Calculated properties

According to DFT (PBEsol), RuPtAl2 (space group P4/mmm) has a volume of 13.5 Å³/atom.

According to r2SCAN meta-GGA, wurtzite magnesium telluride (biaxially strained by -0.75% in the (0001) plane) has a volume of 33.4 Å³/atom. In the lab, unstrained MgTe (P63mc) shows a volume of 33.00 Å³/atom (diffraction).

According to DFT (PBEsol), AuCdAlTe3 (space group Cm) has a volume of 31.1 Å³/atom.

According to DFT-LDA, rock-salt PbTe (space group Fm-3m) (+2.25% uniaxial strain along [110]) has a volume of 33.0 Å³/atom. Experiment gives unstrained PbTe (Fm-3m) a volume of 33.90 Å³/atom (diffraction).

At the r2SCAN meta-GGA level, Mn2InGa (space group P4/mmm) (remark: doubtful) shows a volume of 16.4 Å³/atom.

According to SevenNet-l3i5 (machine-learned potential), iron antimonate (FeSbO4) (space group Cmmm) has a volume of 11.5 Å³/atom.

According to MACE-MPA-0 (machine-learned potential), Bi12SnO20 (space group I23) has a volume of 17.0 Å³/atom.

At the HSE06+D3 level, F (space group R-3m) (at 1 GPa) (remark: doubtful: two programs disagree under rVV10) shows a volume of 14.2 Å³/atom.

According to HSE06 hybrid DFT, Ba2CuAu (space group P63/mmc) has a volume of 39.2 Å³/atom.

At the DFT-LDA level, tin disulfide (SnS2) (space group I4/mcm) shows a volume of 21.0 Å³/atom.

At the PET-OMAD-S (machine-learned potential) level, RbLiZnO2 (space group P3m1) shows a volume of 13.3 Å³/atom.

At the vdW-DF3-opt1 level, Ta2VNi (space group P4/mmm) shows a volume of 14.7 Å³/atom.

At the r2SCAN meta-GGA level, IrCu3 (space group P63/mmc) shows a volume of 12.3 Å³/atom.

According to r2SCAN meta-GGA, Cs2Na2Mg4SbAs3 (space group I4mm) has a volume of 30.7 Å³/atom.

According to r2SCAN meta-GGA, sodium antimonite (NaSbO2) (space group C2/c) has a volume of 15.3 Å³/atom.

At the DFT (PBEsol) level, Ti6IrBi (space group Pm-3) (biaxially strained by +1% in the (001) plane) shows a volume of 16.7 Å³/atom.

According to HSE06 hybrid DFT, LaCu4 (space group I4/mmm) has a volume of 17.4 Å³/atom. Experiment gives LaCu4 (I-4m2) a volume of 16.92 Å³/atom (diffraction).

According to r2SCAN meta-GGA, TaNbPt2 (space group C2/m) has a volume of 16.2 Å³/atom.

According to r2SCAN meta-GGA, YAlSi2 (space group P-3m1) has a volume of 19.6 Å³/atom.

At the DFT (PBEsol) level, In6AsP2Sb3 (space group C2/m) shows a volume of 24.2 Å³/atom.

According to HSE06 hybrid DFT, C3Si7 (space group I-4m2) has a volume of 14.5 Å³/atom.

According to r2SCAN meta-GGA, Zn2SnTe2Se2 (space group P2) (at 6 GPa) has a volume of 25.7 Å³/atom.

At the DFT-LDA level, Cd6ZnS2Se5 (space group R3m) shows a volume of 25.8 Å³/atom.

According to DFT (PBEsol), K2AlH5 (space group P4/mmm) has a volume of 15.0 Å³/atom.

According to TM, NiCuIn4 (space group P4/mmm) (P = 6 GPa) has a volume of 18.5 Å³/atom.

At the r2SCAN meta-GGA level, AlB3N3As (space group Cm) shows a volume of 10.5 Å³/atom.

At the DFT (PBEsol) level, W2Ru5Cu (space group Amm2) shows a volume of 13.6 Å³/atom.

According to MS1, TiCoAl (space group I4mm) (-0.5% uniaxial strain parallel to [001]) has a volume of 13.4 Å³/atom.

According to SCAN, PtCd5 (space group P-6m2) has a volume of 19.6 Å³/atom.

At the HSE06 hybrid DFT level, BaSi2 (space group P4332) (-2.4% biaxial strain in the (001) plane) shows a volume of 24.5 Å³/atom. Measurements on unstrained BaSi2 (P-3m1) find a volume of 25.20 Å³/atom (diffraction).

According to r2SCAN meta-GGA, MgGa (space group P-6m2) has a volume of 19.2 Å³/atom. When MgGa (I41/a) is measured, the volume is 19.16 Å³/atom (diffraction).

At the MACE-MPA-0 (machine-learned potential) level, B3 magnesium selenide shows a volume of 27.1 Å³/atom.